{"formula": "ZnMg2O3", "sg": "P-3m1", "case": "uniaxial [0001] strain of +3%", "xc": "HSE06@PBE", "theoretical band gap [eV]": 4.4}
{"formula": "wurtzite zinc monoxide", "sg": "P63mc", "xc": "r²SCAN+rVV10", "theoretical band gap [eV]": 1.1, "experimental value": "band gap 3.25 eV (direct)"}
{"formula": "titanyl fluoride", "sg": "P4/mmm", "case": "at a pressure of 3 GPa", "xc": "rSCAN", "theoretical band gap [eV]": 2.8, "experimental value": "TiOF2 (cubic, Pm-3m) at ambient pressure: band gap 2.97 eV (powder, UV-Vis diffuse reflectance)"}
{"formula": "CdCl2", "sg": "R-3m", "case": "+2% biaxial strain in the (0001) plane, other dimensions held", "xc": "HSE06@PBE", "theoretical band gap [eV]": 4.6, "experimental value": "unstrained CdCl2 (R-3m): band gap 6.4 eV (single crystal, near-normal-incidence reflectance)"}